DFT results

Crystal & Space group & System & Functional & Remark & Result & observed \\
\hline
tetragonal ordered NiWSi1.5Ge0.5 & P4mm, #99 & - & LDA & - & N(E) within ~0.2 eV of EF 0.753 states/eV per atom & - \\
cubic GaMn2Re & Fm-3m, #225 & - & vdW-DF-cx & doubtful: the average over energy may be far from the value at the Fermi level itself, and can even change the other way & N(E) within ~0.2 eV of EF 0.678 states/eV per atom & - \\
hexagonal Co6VNb & P-6m2, #187 & - & LDA & - & N(E) within ~0.2 eV of EF 0.937 states/eV per atom & - \\
hexagonal Au3Co2Ti3 & P-62m, #189 & P = 8 GPa & SCAN & - & N(E) within ~0.2 eV of EF 0.674 states/eV per atom & - \\
trigonal AlGa3NAs3 & P3m1, #156 & - & r²SCAN & - & N(E) within ~0.2 eV of EF 0.062 states/eV per atom; shear modulus (VRH average) 34.81 GPa; VRH-averaged elastic modulus E 91.63 GPa; elastic stiffness constant C11 121.5 GPa; elastic stiffness constant C12 75.51 GPa; elastic stiffness constant C13 42.67 GPa & - \\
Mo3Pt2 & P63/mmc & - & PBEsol+SOC & - & N(E) within ~0.2 eV of EF 1.249 states/eV per atom & - \\
Mn2Al & I4/mmm & -1% biaxial strain in the (110) plane & HSE06 & - & N(E) within ~0.2 eV of EF 0.733 states/eV per atom; average Fermi velocity 3.349 10⁵ m/s; ΔE vs. the undeformed cell 1.975 meV atom⁻¹; half-trace of the in-plane stress tensor (compression negative) -3.880 GPa & - \\
monoclinic ordered Mg0.2Cd0.4Hg0.4S & C2/m, #12 & - & r²SCAN & - & N(E) within ~0.2 eV of EF 0.135 states/eV per atom & - \\
orthorhombic Gd3Si7 & Cmmm, #65 & - & HSEsol & - & N(E) within ~0.2 eV of EF 0.220 states/eV per atom; degree of spin polarisation around EF -14.40 %; maximum site-projected spin moment 7.091 μB & - \\
Ag3Sn2Sb & P4/mmm & - & vdW-DF2 & - & N(E) within ~0.2 eV of EF 0.390 states/eV per atom & - \\
hexagonal Sn2Rh3Ba & P6/mmm, #191 & -3% isotropic strain within the (11-20) plane & r²SCAN+SOC & doubtful & N(E) within ~0.2 eV of EF 0.291 states/eV per atom; ΔE vs. the undeformed cell 29.80 meV atom⁻¹ & - \\
hexagonal Co7Rh & P-6m2, #187 & - & BEEF-vdW & - & N(E) within ~0.2 eV of EF 0.875 states/eV per atom; degree of spin polarisation around EF -65.19 %; maximum site-projected spin moment 1.721 μB & - \\
tetragonal ordered In0.5Ga0.5Sb & P4/mmm, #123 & - & LDA (VWN) & - & N(E) within ~0.2 eV of EF 0.585 states/eV per atom; average Fermi velocity 8.753 10⁵ m/s & - \\
hexagonal Cu5Mo & P-62m, #189 & lattice parameters set to MoPd5 values & optB88-vdW & - & N(E) within ~0.2 eV of EF 0.693 states/eV per atom & - \\
orthorhombic GaNb3N & Cmcm, #63 & (001) biaxial strain, ε∥ = +1.6%, ε⊥ = 0 & r²SCAN & - & N(E) within ~0.2 eV of EF 0.476 states/eV per atom; ΔE vs. the undeformed cell 10.76 meV atom⁻¹; half-trace of the in-plane stress tensor (compression negative) 7.147 GPa & - \\
tetragonal NiCoCaSi2 & I-4m2, #119 & - & optPBE-vdW & - & N(E) within ~0.2 eV of EF 0.768 states/eV per atom & - \\
trigonal ZnGe3C2 & P3m1, #156 & - & SG4 & doubtful & N(E) within ~0.2 eV of EF 0.332 states/eV per atom & - \\
Zr2PtNiSi4 & Pm & +1.5% biaxial strain in the (100) plane & r²SCAN & - & N(E) within ~0.2 eV of EF 0.493 states/eV per atom; ΔE vs. the undeformed cell 4.545 meV atom⁻¹; half-trace of the in-plane stress tensor (compression negative) 3.124 GPa & - \\
hexagonal CdNiCe & P-62m, #189 & - & r²SCAN & - & N(E) within ~0.2 eV of EF 1.428 states/eV per atom & - \\
rhombohedral Ru2Ta3 & R-3m, #166 & - & LDA & - & N(E) within ~0.2 eV of EF 1.005 states/eV per atom & - \\
tetragonal MoTi5Si2 & P-4m2, #115 & - & LDA & - & N(E) within ~0.2 eV of EF 1.399 states/eV per atom & - \\
Ba2LiAg3Sn4 & P-4m2 & - & optB88-vdW & - & N(E) within ~0.2 eV of EF 0.543 states/eV per atom & - \\
monoclinic AuPd5C2 & C2, #5 & - & PBEsol & - & N(E) within ~0.2 eV of EF 0.326 states/eV per atom & - \\
ErLi2Au3 & P4/mmm & - & PBEsol+SOC & not the ground state; doubtful & N(E) within ~0.2 eV of EF 1.699 states/eV per atom & - \\
hexagonal Al2Li3La & P6/mmm, #191 & +1% axial strain in the [11-20] direction & LDA & doubtful: the cells may differ in a second way, such as a distortion that only some of them made, so their differences needn't come from the stated change & N(E) within ~0.2 eV of EF 0.717 states/eV per atom & - \\
trigonal V2ZrSiC4 & P3m1, #156 & lattice parameters set to ZrMo2SiC4 values & r²SCAN+SOC & - & N(E) within ~0.2 eV of EF 0.306 states/eV per atom; maximum site-projected spin moment 1.089 μB; max. abs. orbital moment on a single atom 0.021 μB & - \\
tetragonal Sn4CuPt3Ba2 & P-4m2, #115 & P = 1.5 GPa & HSE06 & - & N(E) within ~0.2 eV of EF 0.411 states/eV per atom & - \\
tetragonal AlTl2MgCa & I-4m2, #119 & - & r²SCAN & - & N(E) within ~0.2 eV of EF 0.236 states/eV per atom & - \\
tetragonal Fe2UP2 & P4/nmm, #129 & +1.5% isotropic strain within the (001) plane & PBEsol+SOC & - & N(E) within ~0.2 eV of EF 1.293 states/eV per atom; maximum site-projected spin moment 0.108 μB; max. abs. orbital moment on a single atom 0.142 μB & - \\
orthorhombic Ni3Ru3Co & Imm2, #44 & - & PBEsol & - & N(E) within ~0.2 eV of EF 1.392 states/eV per atom; degree of spin polarisation around EF -15.06 %; maximum site-projected spin moment 1.361 μB & - \\
B19 AuTi martensite & - & P = 7.5 GPa & r²SCAN & - & N(E) within ~0.2 eV of EF 0.621 states/eV per atom; average Fermi velocity 4.028 10⁵ m/s; degree of spin polarisation around EF 32.46 %; maximum site-projected spin moment 0.857 μB & AuTi (orthorhombic Pmma) at ambient pressure: ordered moment 0.15 μB (for Ti, neutron diffraction) \\
MgTi2C & R-3m & +3.6% shear strain between [11-20] and [0001] & PBEsol & - & N(E) within ~0.2 eV of EF 0.489 states/eV per atom; average Fermi velocity 2.750 10⁵ m/s; ΔE vs. the undeformed cell 0.965 meV atom⁻¹; shear stress τ 0.771 GPa & - \\